{"formula": "cubic AlCuCo", "sg": "F-43m", "xc": "AM05", "calculated band-gap energy [eV]": 0.00}
{"formula": "montroydite (HgO)", "sg": "Pnma", "lab value": "band gap = 2.2 eV (at an unstated temperature)", "xc": "DFT-r2SCAN", "calculated band-gap energy [eV]": 1.37}
{"formula": "Mg3Pd3As4", "sg": "R3m", "case": "on the lattice of Mg3Ni3As4", "xc": "DFT-PBE", "calculated band-gap energy [eV]": 0.00}
{"formula": "trigonal GaInP2", "sg": "P3m1", "case": "under biaxial strain of +1.6% in the (0001) plane, other dimensions fixed", "lab value": "unstrained GaInP2 (phase not stated): band gap = 1.86 eV (lattice-matched to GaAs; varies with ordering)", "xc": "DFT-PBE", "calculated band-gap energy [eV]": 0.35}
{"formula": "zinc-blende AlAs", "case": "under biaxial strain of +2.25% in the (001) plane, other dimensions fixed", "lab value": "unstrained AlAs (zincblende, F-43m): band gap = 2.15 eV (298 K)", "xc": "HSE06@PBE", "calculated band-gap energy [eV]": 2.01}
{"formula": "KYSn2O6", "sg": "P4/mmm", "xc": "HSE06@PBE", "calculated band-gap energy [eV]": 3.28}
{"formula": "monoclinic Nb2Ta2Si3Ge", "sg": "Pm", "case": "under biaxial strain of -1.5% in the (001) plane", "xc": "TPSS", "calculated band-gap energy [eV]": 0.00}
{"formula": "trigonal AlBNP", "sg": "P3m1", "case": "under 5 GPa", "xc": "DFT-HSE06", "calculated band-gap energy [eV]": 2.02}
{"formula": "trigonal SnSi5C6", "sg": "P3m1", "xc": "HSE03", "calculated band-gap energy [eV]": 1.34}
{"formula": "ZrSi2O6", "sg": "C222", "case": "+4.5% biaxial strain in the (010) plane", "xc": "PBE0", "calculated band-gap energy [eV]": 7.05}
{"formula": "orthorhombic Ti2Sr2O3Se3", "sg": "Cmmm", "case": "under 3 GPa", "xc": "DFT-PBE", "calculated band-gap energy [eV]": 0.00}
{"formula": "Heusler InAu2Tm", "xc": "DFT-PBE", "calculated band-gap energy [eV]": 0.00}